DFT results

According to PBEsol, diantimony tetroxide (SbO2) (space group Fm-3m, No. 225) (on the lattice of BiO2) has a bulk modulus of 101 GPa. Measurements on unstrained SbO2 (C2/c) find a bulk modulus of 105 GPa (powder, 296 K, synchrotron XRD in a diamond anvil cell).
At the PET-OMat-S (machine-learned potential) level, Co2Pd2Fe (space group R3m, No. 160) shows a bulk modulus of 175 GPa.
At the PET-MAD-S 1.6 (machine-learned potential) level, Pb2CdSe3 (space group P-3m1, No. 164) shows a bulk modulus of 54 GPa.
According to PET-OMat-S (machine-learned potential), TiCo2Hg (space group Fm-3m, No. 225) (on the lattice of TiCo2Sn) has a bulk modulus of 149 GPa.